Compound & Space group & Case & experiment & Theory & Remark & Result \\
\hline
SnSi4C3Ge2 & #156 & (11-20)-oriented surface, 5.2 Å thick & - & PBE+D3(BJ) & - & density of states within about 0.2 eV of the Fermi level 0.286 states/eV per atom \\
MoReS4 & Pm & sheet, 2 layers & - & LDA & - & density of states within about 0.2 eV of the Fermi level 0.478 states/eV per atom \\
full-Heusler VMn2Al & - & - & ordered moment 1.5 μB (for Mn, give or take 0.3, by neutron diffraction) & PBEsol & doubtful & density of states within about 0.2 eV of the Fermi level 0.716 states/eV per atom; mean Fermi velocity 2.227 10⁵ m/s; spin polarisation near the Fermi level -91.20 %; largest spin moment on one atom 1.288 μB \\
Ge3Si2C & #156 & (11-20)-oriented surface, 5.6 Å thick & - & PBE+D3(BJ) & - & density of states within about 0.2 eV of the Fermi level 0.257 states/eV per atom \\